DFT results

compound & space group & system & functional & remark & highest phonon wavenumber at q = 0 (without LO–TO splitting) [cm⁻¹] & expt. \\
\hline
ZrTe$_{2}$ & #227 & - & BLYP & without LO-TO splitting & 187 & - \\
Pb$_{3}$Sn$_{2}$CdTe$_{6}$ & #12 & - & r2SCAN & without LO-TO splitting & 112 & - \\
Ti$_{2}$GaC & #166 & - & HSE06 & without LO-TO splitting & 669 & - \\
Heusler VRu$_{2}$Si & - & at 5 GPa & LDA & not the ground state; without LO-TO splitting & 321 & - \\
In5GaP5As & Pmm2 & - & PBEsol & without LO-TO splitting & 336 & - \\
BaPdLiGa & #160 & - & HSE06 & without LO-TO splitting & 359 & - \\
Ag$_{2}$AuSn$_{2}$ & #156 & at 3 GPa & HSE06 & doubtful: the cells may differ in a second way, such as a distortion that only some of them made, so their differences needn't come from the stated change; without LO-TO splitting & 160 & - \\
rock-salt GaN & - & +2% uniaxial strain along [001] & r2SCAN & without LO-TO splitting & 299 & unstrained GaN (F-43m): highest zone-centre phonon 552 cm⁻¹ \\